Simulation summary

Calculations on Mn2Zn2Nb2O9 [P-3c1] with r²SCAN yield a largest spin moment on one atom of 4.480 μB.
With PBE+U, we obtain for monoclinic Fe5Li5Ni2O12 [C2] a largest spin moment on one atom of 4.260 μB.
With PBEsol, we obtain for tetragonal magnesium ferrite (MgFe2O4) [I4_1/amd] (ε_biax = +0.8% in the (100) plane) a largest spin moment on one atom of 3.692 μB, an energy relative to the unstrained cell of 0.972 meV/atom and a mean in-plane stress, positive in tension of 2.046 GPa. When MgFe2O4 (spinel, Fd-3m) is measured, the ordered moment is 2.48 μB (for Fe, Fe3+ on octahedral B site, 14 mol% Mg on A sites, neutron diffraction).
With PBE, we obtain for orthorhombic B3Cr2NbRu3 [Pmma] a largest spin moment on one atom of 0.230 μB.
Calculations on orthorhombic CoScSn [Pnma] with PBE yield a largest spin moment on one atom of 0.000 μB.
With r²SCAN, we obtain for La3VO7 [Cmcm] a largest spin moment on one atom of 0.000 μB.
With r²SCAN, we obtain for Cr3Ni9O16 [P-4m2] a largest spin moment on one atom of 1.810 μB.
With rVV10, we obtain for monoclinic nickel iodide (NiI2) [C2/m] a largest spin moment on one atom of 1.251 μB. Measurements on it find an ordered moment of 1.6 μB (for Ni, 4.2 K).